Simulation summary

| compound | symmetry | functional | result | observed |
|---|---|---|---|---|
| bixbyite lutetium oxide | - | GGA-PBEsol | unit-cell edge length a 10.315 angstrom | a = 10.391 Å |
| Ni2VGa | Fm-3m | r2SCAN meta-GGA | unit-cell edge length a 5.752 angstrom | a = 5.806 Å (diffraction) |
| chromium gallium carbide | P6_3/mmc | r2SCAN+D4 | unit-cell edge length a 2.953 angstrom; length of lattice vector c 12.424 angstrom | a = 2.898, c = 12.651 Å (Cr2AlC type) |
| zincblende manganese sulfide | - | GGA-PBEsol | unit-cell edge length a 5.351 angstrom | a = 5.611 Å (sphalerite, 298 K, X-ray diffraction) |
| indium niobate | P2/c | AM05 | unit-cell edge length a 4.852 angstrom; lattice parameter b 5.808 angstrom; length of lattice vector c 5.147 angstrom; β 91.00 deg | a = 4.836, b = 5.771, c = 5.144 Å (powder X-ray diffraction, on the paper's own axes) |
| L12 FePt3 | - | r2SCAN-L | unit-cell edge length a 3.910 angstrom | a = 3.871 Å (L1_2) |
| monoclinic WO3 | P21/c | r2SCAN0 | unit-cell edge length a 7.301 angstrom; lattice parameter b 7.551 angstrom; length of lattice vector c 10.602 angstrom; β 133.15 deg | a = 7.297, b = 7.528, c = 7.68 Å (monoclinic, powder, P21/n setting, XRD Rietveld refinement, on the paper's own axes) |
| Ba4Ge3S9Cl2 | P6_3 | revPBE | unit-cell edge length a 10.176 angstrom; length of lattice vector c 12.404 angstrom | a = 9.82, c = 12.054 Å (293 K, diffraction) |
| La4FeSb2S10 | Pbcm | r2SCAN0 | unit-cell edge length a 15.078 angstrom; lattice parameter b 7.664 angstrom; length of lattice vector c 13.414 angstrom | a = 15.066, b = 7.59, c = 13.341 Å (293 K, diffraction, on the paper's own axes) |
| Lu | P63/mmc | optB86b-vdW | unit-cell edge length a 3.461 angstrom; length of lattice vector c 5.377 angstrom | a = 3.52, c = 5.57 Å (hcp (A3)) |
| orthorhombic Ba2SiO4 | Pnma | r2SCAN meta-GGA | unit-cell edge length a 7.521 angstrom; lattice parameter b 5.802 angstrom; length of lattice vector c 10.257 angstrom | a = 7.507, b = 5.811, c = 10.22 Å (powder XRD, on the paper's own axes) |
| Nd3Ga3Ge2O10S3 | P-62c | revPBE | unit-cell edge length a 10.266 angstrom; length of lattice vector c 7.465 angstrom | a = 10.016, c = 7.337 Å (hexagonal, single crystal) |